Computed values

Task: estimate the DFT (r2SCAN) result for rhombohedral barium bismuth oxide.
Answer: calculated bandgap 0.33 eV

As measured, unstrained YIr2Si2 (P4/nmm) has a band gap of 0 eV (a metal, no gap).
Task: estimate the vdW-DF-C09 result for tetragonal YIr2Si2 in #129 (+2.4% uniaxial strain parallel to [001]).
Answer: calculated bandgap 0.00 eV

Q: What does HSE06+D3(BJ) give for tetragonal W5Se2 in #139?
A: The calculated bandgap is 0.00 eV.

Task: estimate the HSE06+D3(BJ) result for Sb3Ga3N5As in P3m1 (+1% biaxial strain in the (0001) plane, other dimensions held).
Answer: calculated bandgap 0.00 eV